RPBE run on anti-Ruddlesden-Popper Ca4Sb2O in I4/mmm finished: average volume per atom = 26.7 Å^3/atom [measured: volume 25.53 Å³/atom (diffraction)]
SCAN run on Cd₂SeTe in P3m1 finished: average volume per atom = 31.5 Å^3/atom
PET-MAD-S 1.6 (machine-learned potential) run on Ge3HfO8 in Immm, -1.5% uniaxial strain along [010] finished: average volume per atom = 10.1 Å^3/atom
PBE run on W₂MoO₉ in Cmmm, +1.5% biaxial strain in the (001) plane finished: average volume per atom = 15.8 Å^3/atom
MACE-MPA-0 (machine-learned potential) run on CaNi₂Si₂ in I4/mmm finished: average volume per atom = 15.5 Å^3/atom
r2SCAN run on Li₂AgGe in R3̄m finished: average volume per atom = 15.2 Å^3/atom [measured: volume 15.20 Å³/atom (150 K, diffraction)]
MACE-MPA-0 (machine-learned potential) run on Fe₆Co₅Ni in Pmmm, -1.6% uniaxial strain along [010] finished: average volume per atom = 11.6 Å^3/atom
PET-OMAD-S (machine-learned potential) run on GeTe in F4̄3m finished: average volume per atom = 36.1 Å^3/atom [measured: GeTe (Fm-3m): volume 27.27 Å³/atom (diffraction)]
MACE-MPA-0 (machine-learned potential) run on ZrNbMoN3 in P21/m, +2% uniaxial strain along [001] (remark: doubtful: it relaxed to a cell whose proportions differ from the given one's by over 8%) finished: average volume per atom = 11.3 Å^3/atom
CHGNet 0.3.0 (machine-learned potential) run on rosiaite-type SrSb₂O₆ finished: average volume per atom = 14.9 Å^3/atom [measured: volume 14.35 Å³/atom (294 K, diffraction)]
PBEsol run on Li₃TaTe₄ in Pm3̄m finished: average volume per atom = 24.8 Å^3/atom
GFN1-xTB (tight binding) run on GeSi3 in C2 finished: average volume per atom = 20.7 Å^3/atom
MACE-MPA-0 (machine-learned potential) run on GaPb₃ in P6₃/mmc, +2% biaxial strain in the (0001) plane finished: average volume per atom = 29.5 Å^3/atom
MACE-MPA-0 (machine-learned potential) run on SnGe₂STe₂ in Cm finished: average volume per atom = 28.0 Å^3/atom
r2SCAN run on TlSe-type InGaSe₂ in I4/mcm, +1.5% biaxial strain in the (110) plane finished: average volume per atom = 26.5 Å^3/atom
PW91 run on Ta in Im3̄m finished: average volume per atom = 18.2 Å^3/atom [measured: volume 18.01 Å³/atom (diffraction)]